YCrNi$_{6}$ (P4/mmm, #123) by DFT (LDA) → heat of formation -0.10 eV per atom
Fe$_{4}$CoIn$_{5}$ (P4/mmm, #123) by SevenNet-l3i5 (machine-learned potential) (remark: without LO-TO splitting) → maximum zone-center phonon frequency (no LO-TO splitting) 204 cm⁻¹
Mn4C3O (R-3m) by DFT-PBEsol → cell volume per atom 8.4 Å^3/atom
SrLaFe$_{2}$O$_{5}$ (P4/mmm, #123) by DFT-PBEsol → B$_{0}$ 129 GPa
BaAlBO$_{3}$F$_{2}$ (P6$_{3}$/m, #176), at p = 12 GPa by DFT-PBEsol → cell volume per atom 10.7 Å^3/atom; vs observed: BaAlBO3F2 (P63/m) at ambient pressure: volume = 12.12 Å³/atom (diffraction)
S (P3$_{2}$21, #154), (11$\bar{2}$0) plane strained biaxially by +4.5% by r²SCAN+D3(BJ) (remark: doubtful) → electron effective mass 0.55 m_0
B2 AgCd, (001) plane strained biaxially by +0.75% by PET-OMat-S (machine-learned potential) → cell volume per atom 19.5 Å^3/atom; vs observed: unstrained AgCd (Pm-3m): volume = 18.46 Å³/atom (diffraction)
bcc Fe (Im-3m), spins up-up-down by MS-B86bl → net magnetization 0.74 μ_B/atom; vs observed: Fe (bcc, Im-3m): saturation moment per atom = 2.2 μB
WZn$_{7}$ (I4/mmm, #139) by DFT-r2SCAN → computed bandgap energy 0.00 eV
PbS$_{2}$ (P2$_{1}$/c, #14) by rVV10 → lowest zone-center optical phonon frequency (negative if imaginary) 20.42 cm⁻¹
MnHfF$_{6}$ (Fm$\bar{3}$m, #225), FM configuration by r²SCAN0 → highest spin magnetic moment among all atomic sites 4.685 μ_B
ZnPb$_{4}$Se$_{5}$ (R$\bar{3}$m, #166) by MACE-MPA-0 (machine-learned potential) → heat of formation -0.51 eV per atom
CaPO3 (R-3) by HLE17 → orientationally averaged effective hole mass (harmonic average) 1.152 m_0, median of the energy distribution of optical transitions 7.238 eV
SrCu2SiTe4 (I222) by TASK (remark: doubtful: the gap is so narrow that the bands may be inverted) → electron effective mass 0.29 m_0
Hg3GeO4 (P1), -1.5% biaxial strain in the (100) plane by r²SCAN+D3(BJ) → unit-cell parameter a 5.287 angstrom, unit-cell parameter b 5.439 angstrom, c lattice constant 5.632 angstrom, calculated density 9.000 g cm⁻³, average nearest-neighbor distance 1.894 angstrom, minimum first-shell coordination distance d$_{min}$ of Ge 1.737 angstrom
AgBC$_{4}$As$_{4}$ (P$\bar{4}$3m, #215) by DFT (LDA) (remark: doubtful: it includes the strain energy of another functional's geometry) → heat of formation 1.52 eV per atom